Calculated properties

Formula; Space group; Case; Functional; Remark; Result; lab value
W2Mo2NbCrC6; Cm; -; LAK; -; calculated band-gap energy 0.00 eV; -
Pb4CdSe2Te3; R3m; -; M06-HF; -; calculated band-gap energy 5.97 eV; -
WTiCdO6; P-31c; -; PBEsol; -; mean atomic volume 12.0 Å3/atom; -
MoNbSeTe3; P-6m2; -; revTPSS; -; electronic DOS in a window of about ±0.4 eV centered on the Fermi energy 0.544 states/eV per atom; -
TiSe2; P63mc; -; rev-vdW-DF2; -; mean atomic volume 21.9 Å3/atom; TiSe2 (P-3m1): volume 21.60 Å³/atom (diffraction)
PtNO2F6; Cmmm; pressure: 2 GPa; r2SCAN+D3(BJ); -; "reflectivity at 589 nm 14.81 %; optical constant n at 589 nm 2.151; optical extinction coefficient at a wavelength of 589 nm 0.413; optical constant n at 193 nm 2.166; optical extinction coefficient at a wavelength of 193 nm 0.741"; -
BiLi9Sb2; Immm; +0.75% (001) biaxial strain; GW (G₀W₀@r2SCAN); doubtful: the k-mesh, or the interpolation on it, may be too coarse; calculated band-gap energy 1.06 eV; -
Re2S2SeTe; -; 2D sheet, in the W2S2SeTe lattice; r2SCAN; -; calculated band-gap energy 0.00 eV; -